r²SCAN run on RaPaN₂ (space group R3̄m) finished: formation energy from the elements = -1.36 eV/atom
HSE06 with charge correction run on Ca in 10 nm of Ga18In18N36 finished: defect level above the VBM = 0.5292 eV
r²SCAN run on NaLiBa₂H₆ (space group Fm3̄m) finished: density ρ = 3.71 g cm⁻³, energy above the convex hull of competing phases = 13 meV atom⁻¹, atomisation energy per atom = 2.62 eV/atom
The DFT code (rVV10) run on LAU-type SiO₂ containing 4 bridging CH₂ groups finished: bulk modulus B = 29.0 GPa, static dielectric constant (k value) = 3.45, density ρ = 1.70 g cm⁻³
r²SCAN+rVV10 run on Lu₂Ni₂I (space group P6₃/mmc) finished: total magnetic moment per atom = 0.00 μB/atom
r²SCAN run on Rb₃NaMg₄H₁₂ (space group Im3̄m) finished: total magnetic moment per atom = 0.00 μB/atom
r²SCAN run on Hf₄CS (space group Pnma) finished: density ρ = 11.77 g cm⁻³, energy above the convex hull of competing phases = 104 meV atom⁻¹, atomisation energy per atom = 6.89 eV/atom, electronic density of states at the Fermi level N(EF) = 0.59 per eV per atom
HSE06, with the vacuum from r²SCAN+rVV10 run on YOCl (space group P4/nmm), (001) face finished: HSE06 ionization potential = 8.30 eV, HSE06 electron affinity of the most stable surface = 1.92 eV
r²SCAN run on ReSi₂ (space group I4/mmm) finished: average volume per atom = 13.0 Å^3/atom [measured: volume 12.58 Å³/atom (diffraction)]
r²SCAN+rVV10 run on alpha-cristobalite SiO₂, (101) face finished: γ_surf = 1.73 J/m2 [measured: SiO2 (phase not stated): mean surface energy 0.287 J/m²]
r²SCAN run on CsLaRh₄Ge₄ (space group P4/mmm) finished: formation energy from the elements = -0.71 eV/atom
r²SCAN run on Li₄(SO₄)S (space group C2) finished: average volume per atom = 13.1 Å^3/atom